First-principles data

r2SCAN meta-GGA run on (201) Nb₃B₂ surface (P4/mbm) finished: surface energy = 2.94 J/m²
r²SCAN+rVV10 run on AgBi₅S₈ (F4̄3m) finished: net magnetic moment = 0.00 μB per atom
r2SCAN meta-GGA run on Ni₂TiSi (P6₃/mmc) finished: shear modulus = 105 GPa, Young's modulus = 267 GPa
r²SCAN+rVV10 run on Aurivillius-phase SrBi2Ta2O9 (Cmc21) finished: holes' least distance to the next band, among the states near their edge = 0.00 eV, hole mass in the lightest direction = 2.95 mₑ, hole mass in the heaviest direction = 3.60 mₑ, distance from the holes' edge to the other spin's = 0.00 eV, holes' distance to the next band at their edge = 0.22 eV
HSE06 hybrid DFT run on Ag₂HgSnSeS₃ (Cm) finished: complexity factor of the holes in HSE06 = 2.0, hole mass in HSE06, in the lightest direction = 0.33 mₑ, hole mass in HSE06, in the heaviest direction = 3.16 mₑ, least vertical distance from the holes' band to the next, near its edge, in HSE06 = 0.02 eV, assured complexity factor of the holes in HSE06 = 2.0, assured density-of-states mass of the holes in HSE06 = 1.06 mₑ
r²SCAN+U+rVV10 run on (210) Mg₆MnO₈ surface (Fm3̄m) finished: surface energy = 2.06 J/m²
r2SCAN meta-GGA run on YMgZn (P6̄2m) finished: computed band gap = 0.00 eV
G₀W₀@r²SCAN run on orthorhombic CaTiO3 (Pnma), gap: G0W0, wavelength: 589, thickness: 500 finished: computed band gap by G0W0 to which the spectrum is moved = 4.24 eV [experiment: band gap 3.5 eV (orthorhombic perovskite)]
RPBE run on (101̄) Au₂CdSn surface (P2₁/m), slab: large finished: adsorption energy of OH by RPBE = 0.33 eV, adsorption energy of OOH by RPBE = 3.66 eV, adsorption energy of OH less that of OOH by RPBE = -3.327 eV
r2SCAN meta-GGA run on Fe₄Ni₅ (I4/mmm) finished: elongation of the equilibrium shape = 1, flatness of the equilibrium shape = 1, share of the equilibrium shape on its main form of face = 51 %, mean surface energy of the equilibrium shape = 2.33 J/m², formation energy of a 5 nm particle = 0.125 eV per atom, sphericity of the equilibrium shape = 0.95
r2SCAN meta-GGA run on (001) Sc₃Co₂Ga₉ surface (Immm) (remark: on (001), O next to Sc, H to Ga and Sc) finished: barrier to splitting adsorbed H2O in r2SCAN = 0.55 eV, energy of H2O's fragments side by side in r2SCAN = -1.43 eV, transition-state energy for splitting H2O in r2SCAN = -0.418 eV
r2SCAN meta-GGA run on C40 TaGe₂ finished: computed band gap = 0.00 eV [experiment: band gap 0 eV (C40, a metal, no gap)]
r²SCAN+rVV10 run on Tl₂Sn₂S₃ (C2/c) finished: density = 6.44 g/cm³, energy above competing phases = -9 meV/atom, cohesive energy = 3.47 eV/atom [experiment: Tl2Sn2S3 (monoclinic): density 6.54 g/cm³]
HSE06, as a correction to r²SCAN+rVV10 run on (010) AgCu₂PS₄ surface (Pmn2₁) finished: ionisation energy by HSE06 at the most stable face = 5.90 eV, electron affinity by HSE06 = 3.26 eV
HSE06 hybrid DFT run on Zn₂Ga₂O₅ (R3m) finished: net magnetic moment = 0.00 μB per atom
r2SCAN meta-GGA run on Th₂Ge (I4/mcm) finished: density = 10.62 g/cm³, energy above competing phases = -12 meV/atom, cohesive energy = 5.89 eV/atom, states at Fermi level = 0.60 per eV per atom
r2SCAN meta-GGA run on LaPdZn (Pnma), H interstitial finished: binding energy of one added H atom = 0.23 eV, volume that one added H atom takes up = 3.2 Å³, change of the cell's net moment with one H atom added = 0.00 μB
HSE06 hybrid DFT run on Er₂MoO₆ (C2/c) (remark: 4f levels left out) finished: computed least direct gap = 3.54 eV
r²SCAN+rVV10 run on XeTe₂O₂F₁₀ (P2₁/c) finished: shear modulus = 7 GPa, Young's modulus = 19 GPa
r2SCAN meta-GGA run on Li₃Zn₂SbO₆ (C2/m) finished: volume = 9.6 Å³ per atom
HSE06 hybrid DFT run on Sr2Sc2O5 (C2/m) finished: computed band gap = 5.26 eV
r2SCAN meta-GGA run on Y₁₅WAu₁₆ (Fm3̄m) finished: formation energy = -0.78 eV per atom
r²SCAN+rVV10 run on K₂ZnO₂ (Ibam) finished: formation energy = -1.52 eV per atom
r²SCAN+rVV10 run on Ca₇Sb₃O₂ (I4/mmm) finished: bulk modulus = 56 GPa